Compound, Symmetry, Case, measured, Functional, Remark, Result
ScLuAl₂O₆, P2₁/c, under 9 GPa, -, PBEsol, -, theoretical smallest direct gap 2.992 eV
L10 AuAg, P4/mmm, "+1% biaxial strain in the (100) plane, other dimensions held", -, EAM (force field), -, lowest optical phonon at the zone centre (negative if imaginary) 91.24 cm⁻¹
GaAl2, I4/mmm, at 2.5 GPa, -, PET-OMAD-S (machine-learned potential), -, volume 15.9 Å³ per atom
Ba₂SnTiO₆, P4/mmm, -, -, SevenNet-l3i5 (machine-learned potential), -, energy of formation -2.64 eV per atom
ZrSiC₂, P6₃mc, -, -, SevenNet-0 (machine-learned potential), -, bulk modulus 193 GPa
NaNF6, Fm-3m, -, -, MACE-MPA-0 (machine-learned potential), -, volume 13.2 Å³ per atom
V₂GeO₄F₂, Pnma, biaxially strained by +2% in the (100) plane, -, PBEsol, -, net moment 0.44 μB per atom
AuAg2CuIn12, Pmm2, "+1.6% biaxial strain in the (100) plane, other dimensions held", -, r2SCAN, -, mean distance to the nearest neighbour 2.810 Å; shortest distance from Au to its first shell of neighbours 2.807 Å; longest distance from Au to its first shell of neighbours 3.007 Å
ordered Si₃.₅Ge₁.₅C₂, Imm2, biaxially strained by -1.2% in the (001) plane, -, PBEsol, -, longest distance from C to its first shell of neighbours 1.940 Å; strain normal to the (001) plane 1.038 %
AlB₂As₃, Cmc2₁, under 16 GPa, -, PET-OMat-S (machine-learned potential), -, volume 14.8 Å³ per atom
PtNi3Cu2Al4, P3m1, -, -, PBEsol, -, energy of formation -0.44 eV per atom
cubic perovskite yttrium orthoaluminate, -, -, -, PBE, -, hole mass (harmonic mean over directions) 0.748 m_e; shear modulus (Hill average) 137.7 GPa; Young's modulus (Hill average) 336.5 GPa; elastic constant C11 368.7 GPa; elastic constant C12 117.8 GPa
K2NiF4-type Sr₂MoO₄, -, -, "a = 3.917, c = 12.859 Å (K2NiF4 type, tetragonal, powder X-ray diffraction)", r2SCAN, -, density 5.652 g/cm³; mean distance to the nearest neighbour 2.135 Å; lattice constant a 3.898 Å; lattice constant c 12.96 Å; mean distance from the Mo site to its 6 nearest neighbours 2.004 Å
Na₄ZrCO₆, C2, -, -, PBE, -, lattice constant a 11.14 Å; lattice constant b 6.020 Å; lattice constant c 6.304 Å; density 2.734 g/cm³; mean distance to the nearest neighbour 1.832 Å; β of the conventional cell 123.2 °
copper iron selenide, P3m1, biaxially strained by +1.5% in the (0001) plane, -, PBE, -, net moment 0.96 μB per atom
GeSSe, P3m1, -, -, PBE+D3(BJ), -, bulk modulus 38 GPa
ordered Mg₀.₂₅Cd₀.₂₅Zn₀.₅O, Pm, [100]–[010] shear strain: +3%, -, WC, -, mean electron mass 0.16 electron masses
CaMg₂Sb₂, P-3m1, -, -, PBEsol, -, hole mass (harmonic mean over directions) 0.204 m_e; shear modulus (Hill average) 27.45 GPa; Young's modulus (Hill average) 67.82 GPa; elastic constant C11 82.72 GPa; elastic constant C12 29.68 GPa
ordered Hf₀.₄Zr₀.₆O₂, R-3m, biaxially strained by +1% in the (0001) plane, -, PBEsol, -, "hole mass (harmonic mean over directions) 0.706 m_e; energy relative to the unstrained cell 1.880 meV/atom; mean in-plane stress, positive in tension 2.998 GPa"
Sn₃S₂Se₄, P3m1, "ε_[1-100] = -0.75%, uniaxial", -, r²SCAN+D3(BJ), -, lattice constant a 3.751 Å; lattice constant c 18.42 Å; density 5.418 g/cm³; mean distance to the nearest neighbour 2.645 Å; shortest distance from Sn to its first shell of neighbours 2.595 Å; longest distance from Sn to its first shell of neighbours 2.699 Å
LaFeO3, R-3c, at 8 GPa, "LaFeO3 (orthorhombic perovskite, Pbnm, Pnma) at ambient pressure: density = 6.705 g/cm³ (powder, XRD Rietveld refinement)", PBEsol, -, lattice constant a 5.361 Å; lattice constant c 12.92 Å; density 7.521 g/cm³; mean distance to the nearest neighbour 2.009 Å; shortest distance from O to its first shell of neighbours 1.900 Å; longest distance from O to its first shell of neighbours 1.900 Å
Zr₄AlSiC₂, Pm, under 20 GPa, -, AM05, -, density of states within about 0.2 eV of the Fermi level 0.276 states/eV per atom
molybdenum diselenide, -, 2D slab, -, PBE, -, ionization potential 5.32 eV
LaBiAl₂O₆, Fm-3m, -, -, PBEsol, -, energy of formation -2.81 eV per atom
GaAl₂As₃, Imm2, under 4.5 GPa, -, PBEsol, -, hole mass (harmonic mean over directions) 0.209 m_e
BAs, -, sheet, -, PBE, -, mean distance to the nearest neighbour 1.958 Å; height between the outermost atoms 0.000 Å; lattice constant a 3.391 Å; mean distance from the As site to its 3 nearest neighbours 1.958 Å
Sc2GaN3, P-3m1, "+2.4% biaxial strain in the (0001) plane, other dimensions held", -, r2SCAN, -, "hole mass (harmonic mean over directions) 0.652 m_e; energy relative to the unstrained cell 20.63 meV/atom; mean in-plane stress, positive in tension 12.20 GPa"
Ga₆N₅P, Cm, biaxially strained by +2% in the (001) plane, -, GFN1-xTB (tight binding), -, volume 14.9 Å³ per atom
ordered TiSnS₂.₅Te₁.₅, Pm, -, -, PBE+D3(BJ), -, energy of formation -0.69 eV per atom
ZrMoSe₄, -, "2D slab, +0.5% in-plane uniaxial strain perpendicular to the shortest lattice vector", -, PBEsol, doubtful: the cell may not be fully relaxed, work function 5.66 eV
MnFe₂Al, R-3m, biaxially strained by -2% in the (11-20) plane, -, LDA, -, volume 10.3 Å³ per atom
HfV₄S₅Se₅, P3m1, under 4 GPa, -, rSCAN, -, density of states within about 0.4 eV of the Fermi level 0.465 states/eV per atom; spin polarisation near the Fermi level 56.26 %; largest spin moment on one atom 1.222 μB